MgSnO3 in P21/m, -2.4% uniaxial strain along [010], other dimensions held / rigid-ion Morse (force field) / strain energy 6.060 meV atom⁻¹ / σ_uniaxial (tensile > 0) -6.329 GPa
Al6IrLa in P4/mmm / vdW-DF-cx / DOS near EF (about ±0.2 eV) 0.353 states/eV per atom
GaAl3Y4O12 in P-1 / hybrid DFT (HSE06) / average nearest-neighbor distance around Al (CN = 6) 1.915 Å
C49 hafnium digermanide, under uniaxial strain of +2% in the [001] direction / hybrid DFT (HSE06) / cell volume per atom 17.9 Å³/atom; vs experiment: unstrained HfGe2 (Cmcm): volume = 18.03 Å³/atom (diffraction)
Au3Pd in Imm2 / DFT (PBEsol) / average nearest-neighbor distance around Au (CN = 12) 2.850 Å
PtNb3Hf2 in R-3m / HSEsol / lowest zone-center optical phonon frequency (negative if imaginary) 95.16 cm⁻¹
ZnYAlCa in P4mm / LDA (VWN) / DOS near EF (about ±0.2 eV) 0.609 states/eV per atom / mean magnitude of the group velocity on the Fermi surface 3.721 10⁵ m/s
SbAsS2F2 in Pmn2_1 / rVV10 / ΔEf -1.14 eV per atom
B7P3As2Sb2 in R3m / hybrid DFT (HSE06) / theoretical VBM–CBM gap 0.83 eV
SnMg2SiN4 in I-42m / PBE0 / theoretical lowest direct band-gap energy E_dir 3.884 eV
Ti4RuAlN2 in P-6m2 / DFT (r2SCAN) / DOS near EF (about ±0.2 eV) 0.559 states/eV per atom
Zn4SSeTe2 in R3m / DFT (PBEsol) / theoretical lowest direct band-gap energy E_dir 0.388 eV
VNbBr6 in I4/mmm / HISS / cell volume per atom 35.4 Å³/atom
GaInAg2Ti2 in P-6m2 / DFT (PBEsol) / K0 118 GPa
Al2PtNi in P4/mmm, under uniaxial strain of -0.8% in the [001] direction / DFT (r2SCAN) / lowest zone-center optical phonon frequency (negative if imaginary) 111.5 cm⁻¹
Cd5STe3Se in P1 / PET-OMAD-S (machine-learned potential) / K0 45 GPa